Calculated properties

spinel Ga2MgO4 ((001) plane strained biaxially by +4.5%, remaining dimensions unchanged) was studied in PBE0@PBE, where its theoretical band-gap energy equals 5.2 eV.

high-temperature cubic Ni3Sn was studied in PBE, where its theoretical band-gap energy equals 0.0 eV. Experimentally, Ni3Sn (P63/mmc) has a band gap of 0 eV (a metal, no gap).

ordered PbZr0.5Ti0.5O3 (P4mm, no. 99) (+2.4% equibiaxial strain in (001)) was studied in HSE06, where its theoretical band-gap energy equals 3.0 eV.

Within optB88-vdW, ε-FeSi-type NiSi (ε_[001] = -1.2%, uniaxial) is found to have a theoretical band-gap energy of 0.0 eV. Measurements on unstrained NiSi (Pnma) find a band gap of 0 eV (a metal, no gap).

Within PBEsol, the La-Ni-Zn compound LaNi2Zn (P6_3/mmc, no. 194) (-1.5% equibiaxial strain in (10-10)) is found to have a theoretical band-gap energy of 0.0 eV.

ordered Ba0.5Sr0.5RuO3 (Imm2, no. 44) was studied in HSE06, where its theoretical band-gap energy equals 0.0 eV.

ordered In0.25Ga0.5Al0.25Se (P3m1, no. 156) (-1% equibiaxial strain in (0001)) was studied in r²SCAN+D4, where its theoretical band-gap energy equals 1.2 eV.

Within WC, indium tin telluride (InSnTe2) (P4/mmm, no. 123) (+0.5% equibiaxial strain in (001)) is found to have a theoretical band-gap energy of 0.0 eV.

CFeS3 (R-3c, no. 167) was studied in revTPSS, where its theoretical band-gap energy equals 0.0 eV.

AsBrInTl (Fmmm, no. 69) (+1% equibiaxial strain in (100)) was studied in rVV10, where its theoretical band-gap energy equals 0.0 eV.

Zr2TiSSe5 (Cm) (at 2 GPa) was studied in LDA, where its theoretical band-gap energy equals 0.0 eV.

calcium magnesium chloride (CaMgCl4) (C2/m, no. 12) was studied in r²SCAN0, where its theoretical band-gap energy equals 7.6 eV.

Nb3Sn (Pm-3m) (+1.2% shear strain between [001] and [110]) was studied in PBE, where its theoretical band-gap energy equals 0.0 eV. In the lab, unstrained Nb3Sn (A15, Pm-3n) shows a band gap of 0 eV (a metal, no gap).

Within HSE06@PBE, A-type La2O3 is found to have a theoretical band-gap energy of 5.8 eV. Measurements on it find a band gap of 5.4 eV (single crystal, optical absorption edge).

HAsS3 (R-3) was studied in PBE+D3, where its theoretical band-gap energy equals 0.0 eV.

Within HSE06, CdMnSeTe (Cm) (-1.5% uniaxial strain along [100]) is found to have a theoretical band-gap energy of 1.6 eV.